| Formula | Symmetry | Case | Method | Remark | Result | observed |
|---|---|---|---|---|---|---|
| dizirconium silicide | I4/mcm, #140 | substitutional zinc impurity at the silicon site, 1 out of 8 | GGA-PBEsol | - | lattice constant a 6.546 Å; lattice constant c 5.288 Å; mean distance from the doped site to its 10 nearest neighbours 2.785 Å; change in volume per atom 0.373 % | - |
| SnCoO₂ | R-3m, #166 | substitutional indium impurity at the tin site, 1 out of 7 | r²SCAN | doubtful: it includes the strain energy of another functional's geometry | substitution energy -0.61 eV | - |
| W2S3Se | Cm | sheet, 1 layer | PBE+D3(BJ) | doubtful | ionization energy 5.30 eV | - |
| molybdenum mononitride | P3m1, #156 | neutral molybdenum vacancy, supercell size: 36 atoms, chemical potential limit: N-rich | GGA-PBEsol | - | defect formation energy -1.77 eV | - |
| ScIn₃Te₄ | - | slab cut parallel to the (100) plane, approximately 8 Å thick, with S on the outermost Te sites | LDA | - | computed band gap 0.86 eV | - |
| CdBrCl | Cm, #8 | - | r2SCAN+D4 | - | computed band gap 3.60 eV | - |
| RhCuAl₄(100) surface | I422, #97 | film 12.0 angstroms in thickness | PET-OMAD-S (machine-learned potential) | - | surface energy 1.67 J/m2 | - |
| ordered Hf₀.₄Zr₀.₆S₂ | - | substitutional selenium impurity at the sulfur site (site 2 of 5) in a sheet, 1 out of 20 | r²SCAN | - | lattice constant a 3.686 Å; lattice constant b 16.03 Å; height between the outermost atoms 3.106 Å; mean distance from the doped site to its 3 nearest neighbours 2.687 Å; change in area per atom 0.321 % | - |
| NbWAl₁₀ | P312, #149 | substitutional tantalum impurity at the niobium site, 1 out of 4 | GGA-PBE | doubtful | density of states within about 0.4 eV of the Fermi level 0.288 states/eV per atom | - |
| cadmium(II) chloride(001) surface | Pnnm, #58 | film 5.8 angstroms in thickness | rSCAN | - | computed band gap 3.05 eV | bulk CdCl2 (phase not stated): band gap = 6.7 eV (35 K, approximate, onset of interband transition above exciton peak, reflectance) |
| Cu₃In₂AlO₆(100) surface | C2/m, #12 | film 7.1 angstroms in thickness | GGA-PBE | - | electron affinity 5.42 eV | - |
| ε-Ti2N | P42/mnm | (100) surface, 7.4 Å film | WC | - | work function 2.49 eV | - |
| WP2 | C2/m | (100) surface, 7.4 Å film | GGA-PBEsol | - | work function 4.75 eV | - |
| ordered Mg₀.₄Cd₀.₆Te(11-20) surface | R3m, #160 | film 9.2 angstroms in thickness | GGA-PBEsol | - | computed smallest direct gap 1.797 eV | Mg0.4Cd0.6Te (alloy, F-43m): band gap = 2.35 eV (film, 5 K) |
| strontium hafnium oxide | Pnma, #62 | substitutional scandium impurity at the hafnium site, 1 out of 8 | r²SCAN | - | substitution energy 3.18 eV | - |
| tetragonal SrTiO3 | I4/mcm | (100) surface, 5.6 Å film | HSE | - | ionization energy 6.44 eV | SrTiO3 (cubic perovskite, Pm-3m): ionisation energy = 7.5 eV ((001) face, photoelectron spectroscopy) |